DFT results

When an Au_Cd center in chalcopyrite CdSiAs2 (I-42d) (1/10 substitution) is calculated with PBEsol, the calculated widest DOS gap near the Fermi level EF is 0.373 eV and the calculated E_LUMO − E_HOMO is 0.000 eV. Measurements on undoped CdSiAs2 (I-42d) find a band gap of 1.55 eV.